Simulation summary

- La3Rh4Ge4 (Immm): LAK (remark: doubtful: it includes the strain energy of another functional's geometry) formation energy per atom -0.96 eV atom⁻¹
- Si2H2Cl4 (P21/c), pressurized to 1 GPa: r2SCAN+D3(BJ) lowest Γ-point phonon frequency excluding acoustic modes (imaginary reported as negative) 40.40 cm⁻¹
- NaLiTa2O6 (R3), R3 order with 50% unlike pairs: hybrid DFT (HSE06) V/N 12.4 Å3/atom
- cadmium hafnate (R-3): MACE-MPA-0 (machine-learned potential) V/N 13.5 Å3/atom
- trirutile-type lithium hexafluorotitanate, biaxial ε_∥ = +1.6%, (100) plane: PET-MAD-S 1.6 (machine-learned potential) E_strained − E_unstrained 1.718 meV per atom, ⟨σ_∥⟩ (tension positive) 1.596 GPa
- magnesium metagermanate (P21/m), pressurized to 4 GPa: rev-vdW-DF2 calculated band-gap energy 3.02 eV; vs experiment: MgGeO3 (Pbca) at ambient pressure: optical gap 5.68 eV (polycrystal, 295 K, diffuse reflectance)
- ZrWS3Se (Pm), +3% strain applied along the [001] axis: hybrid DFT (HSE06) density of states within about 0.2 eV of the Fermi energy 0.282 states/eV per atom
- RbKCu2C4 (P-4m2), pressurized to 2 GPa: DFT (LDA) (remark: doubtful) hole effective mass (harmonic mean over directions) 1.111 m_e